Computed values

| Compound | Space group | Case | Functional | Remark | Result | expt. |
|---|---|---|---|---|---|---|
| NaLiGeF6 | P312 | - | SOGGA11 | - | computed electronic band gap 7.15 eV | - |
| CuAg | P-6m2 | - | r²SCAN | without LO-TO splitting | highest-frequency Γ mode without LO–TO splitting 207 1/cm | - |
| LiZrPtGa | F-43m | +4.5% biaxial strain in (001), no Poisson relaxation | HSE06 | - | computed electronic band gap 1.46 eV | - |
| tin telluride | R3m | - | GGA-PBEsol | - | compression modulus 45 GPa | SnTe (cubic, Fm-3m): bulk modulus = 45.7 GPa (single crystal, 80 K, from single-crystal elastic constants) |
| RbNaMgCl4 | I4mm | - | PET-OMat-S (machine-learned potential) | without LO-TO splitting | highest-frequency Γ mode without LO–TO splitting 272 1/cm | - |
| RbCl2F | P4/mmm | +1% uniaxial strain along [100], other dimensions held | r²SCAN | - | energy difference ΔE with respect to the unstrained lattice 0.259 meV atom⁻¹; applied uniaxial stress (σ > 0 for tension) 0.305 GPa | - |
| TcAgF6 | R-3 | - | r²SCAN | - | compression modulus 20 GPa | - |
| Cr6PdPtN2 | Fm-3m | under +2.25% shear between [001] and [110] | r²SCAN | doubtful: two programs disagree under PBEsol | electronic DOS in a window of about ±0.2 eV centered on the Fermi energy 0.800 states/eV per atom; largest local magnetic moment (spin contribution) 1.735 μB; energy difference ΔE with respect to the unstrained lattice -69.42 meV atom⁻¹ | - |
| Hg3Se2Te | Pmm2 | - | r²SCAN | - | E_f -0.23 eV/atom | - |
| cadmium fluoride | P42/mnm | - | r²SCAN | - | length of lattice vector a 5.103 angstrom; unit-cell parameter c 3.516 angstrom; density 5.456 g/cm3; average nearest-neighbor distance 2.214 angstrom; average nearest-neighbor distance around Cd (CN = 6) 2.234 angstrom | CdF2 (Fm-3m): density = 6.33 g/cm³ (298 K) |
| Mg2HgZnTe4 | Pmm2 | - | RS-DDH | - | computed electronic band gap 1.90 eV | - |
| La2PtAl3 | R-3m | - | r2SCAN+SOC | - | volume per atom 21.2 A^3/atom | - |
| sodium tellurate | I-42m | - | r²SCAN | - | static k value 4.1 | - |
| Hf2S3Se | Pm | biaxial ε∥ = -2.25%, (100) plane | PET-MAD-S 1.6+D3(BJ) (machine-learned potential) | - | lowest optical-branch frequency at the BZ center (negative for an imaginary mode) 61.38 1/cm | - |
| Ca4OS3 | Pmn21 | under +1.2% shear between [100] and [010] | GGA-PBEsol | - | computed minimum direct energy gap 2.812 eV | - |
| Cu2InAlS4 | I-42m | uniaxial [001] strain of -3% | mBEEF | - | volume per atom 19.7 A^3/atom | - |
| YNiHgGe2 | I-4m2 | biaxial ε∥ = +1.5%, (001) plane | HISS | - | lowest optical-branch frequency at the BZ center (negative for an imaginary mode) 27.21 1/cm | - |
| MgHfAsP | P2/m | - | GGA-PBEsol | - | volume per atom 19.2 A^3/atom | - |
| rutile ruthenium dioxide | - | under +3.38% shear between [100] and [001] | PBEsol+DMFT | - | largest long-lived d-shell local moment in the paramagnetic state 0.688 μB; largest instantaneous d-shell moment m_inst 1.672 μB; quasi-particle mass in units of the bare band mass 1.718 | - |
| TaPd2 | I4/mmm | - | r2SCAN+D3(BJ)-ATM | - | electronic DOS in a window of about ±0.2 eV centered on the Fermi energy 0.442 states/eV per atom; mean Fermi velocity ⟨vF⟩ 4.531 10⁵ m/s | - |
| Sc2GaAl2N5 | R3m | constrained to the Sc2InAl2N5 lattice | HISS | - | computed minimum direct energy gap 3.320 eV | - |
| Al2BP3 | Imm2 | - | MACE-MPA-0+D3(BJ) (machine-learned potential) | - | volume per atom 17.0 A^3/atom | - |
| barium monoferrite (BaFe2S4) | - | - | MS-PBEl | - | largest local magnetic moment (spin contribution) 3.286 μB | - |
| chlorotrifluoromethane | Cmc21 | at 6 GPa | HSE06+D3 | - | computed electronic band gap 8.77 eV | - |
| 4H-silicon carbide | - | under +4.5% shear between [0001] and [1-100] | PET-OMat-S (machine-learned potential) | - | energy difference ΔE with respect to the unstrained lattice 10.34 meV atom⁻¹; shearing stress 7.020 GPa | - |
| MgZr3 | I4/mmm | - | r²SCAN | doubtful: the average over energy may be far from the value at the Fermi level itself, and can even change the other way | electronic DOS in a window of about ±0.2 eV centered on the Fermi energy 0.776 states/eV per atom | - |
| Nb11Os | Immm | at 3 GPa | optPBE-vdW | - | volume per atom 17.5 A^3/atom | - |
| BaIrO2 | Cmcm | - | MACE-MPA-0 (machine-learned potential) | - | volume per atom 17.4 A^3/atom | - |
| PdPtH6 | R-3 | biaxial ε∥ = +1.6%, (10-10) plane | TM | - | electronic DOS in a window of about ±0.2 eV centered on the Fermi energy 0.147 states/eV per atom; energy difference ΔE with respect to the unstrained lattice 0.665 meV atom⁻¹; direction-averaged in-plane stress σip (positive for tension) 1.309 GPa | - |
| Cd2SeTe | R3m | ε = +2% along [0001], all other strain components zero | PBEsol+D3(BJ) | doubtful: the gap is so narrow that the bands may be crossed or inverted | computed minimum direct energy gap 0.021 eV | - |
| Au2SbCuIn2 | P-4m2 | - | HSE06 | - | computed electronic band gap 0.00 eV | - |
| niobium diarsenide | C2/m | +1.5% biaxial strain in (001), no Poisson relaxation | LDA | - | computed electronic band gap 0.00 eV | unstrained NbAs2 (C2/m): band gap = 0 eV (a metal, no gap) |